First-principles data

| formula | space group | system | method | result | experimental value |
|---|---|---|---|---|---|
| Nb₂TiRe | P2/m, no. 10 | biaxially strained by +1.2% in the (001) plane | DFT (PBEsol) | distance from titanium to the furthest atom in its first coordination sphere 3.196 Å; lattice strain Δd/d0 of the (001) planes -1.113 % | - |
| TaRu₃ | R-3m, no. 166 | - | PET-OMat-S (machine-learned potential) | cell volume per atom 14.8 Å^3/atom | - |
| cubic spinel Ge₃N₄ | - | - | MACE-MPA-0 (machine-learned potential) | cell volume per atom 10.3 Å^3/atom | - |
| Sr₃ZrHfTiO₉ | Amm2, no. 38 | - | DFT (PBEsol) | hole conductivity effective mass (directional harmonic mean) 1.295 m0 | - |
| CsYF₄ | R-3m, no. 166 | - | DFT (PBEsol) | total (electronic + ionic) dielectric constant 9.7 | - |
| GaP | R-3m | - | PET-MAD-S 1.6 (machine-learned potential) | cell volume per atom 20.3 Å^3/atom | GaP (F-43m): volume 20.24 Å³/atom (diffraction) |
| MgS | P3m1, no. 156 | biaxially strained by -1% in the (0001) plane | DFT (PBE) | cell volume per atom 22.8 Å^3/atom | unstrained MgS (Fm-3m): volume 17.61 Å³/atom (diffraction) |
| Mg₂ZnO₃ | P-3m1, no. 164 | biaxially strained by +1.5% in the (0001) plane | GW (G0W0 from PBE) | calculated minimum direct band gap 4.982 eV | - |
| BaTiO₃ | Amm2, no. 38 | biaxially strained by -2.4% in the (001) plane | DFT (PBEsol) | cell volume per atom 12.3 Å^3/atom | unstrained BaTiO3 (Amm2): volume 12.85 Å³/atom (diffraction) |
| CrVSe₄ | Imma, no. 74 | 1 GPa | DFT (PBE) | magnetic moment 0.53 μ_B/atom | - |
| orthorhombic MgSiN₂ | Pna2₁, no. 33 | biaxially strained by +3% in the (010) plane | DFT (PBEsol) | effective mass of electrons 0.34 m0 | - |
| Au₂CuSn₃ | P-3m1, no. 164 | -2% strain applied along the [1-100] axis | PET-OMat-S (machine-learned potential) | cell volume per atom 22.2 Å^3/atom | - |